Computed values

With r2SCAN, we obtain for HfTaIr6B8 (P-6) a volume per atom of 10.8 A^3/atom.

With HSE06, we obtain for WO2 (I4/m) (no spin) a calculated smallest direct band-gap energy Eg,dir of 1.74 eV and a crystallographic density Dx of 9.56 g/cc. Experiment gives WO2 (δ, P21/c) a density of 10.82 g/cm³ (theoretical (X-ray) density).

With r2SCAN+U+rVV10, we obtain for nickel dioxide (Pnma) a crystallographic density Dx of 5.66 g/cc and a decomposition energy (negative if stable) of 186 meV/atom.

Calculations on the Ba2NiTeO6 (10-11) surface (P-3m1) with r2SCAN+U yield a surface energy σ of 0.89 J/m2.

Calculations on barium monoferrite (P63) with r2SCAN+U yield a volume per atom of 16.1 A^3/atom. As measured, BaFe2O4 (Cmc21) has a volume of 15.40 Å³/atom (diffraction).

Calculations on Pd3Au2Cd (Cmmm) with r2SCAN yield a ρ(300 K) of 3.1 μΩ-cm.

Calculations on Y3AlTe6 (I41/amd) with r2SCAN yield a formation energy per atom of -1.35 eV atom⁻¹.

With Boltzmann equation in r2SCAN+rVV10, we obtain for HfZrS6 (Pm) (temperature: 300) an isotropic average of the lattice thermal conductivity tensor at 300 K (Boltzmann transport, r2SCAN meta-GGA) of 10.69 W/mK, a smallest principal value of the lattice thermal conductivity tensor at 300 K from r²SCAN with van der Waals interactions of 1.48 W/mK, a ratio of maximum to minimum directional lattice thermal conductivity at 300 K from the Boltzmann transport equation with the r2SCAN functional of 13.86, a mean relative phonon linewidth at 300 K (dispersion-corrected r2SCAN) of 1.2 % and a fraction of the phonon thermal conductivity carried by interband tunneling at 300 K (r2SCAN BTE) of 1.06 %.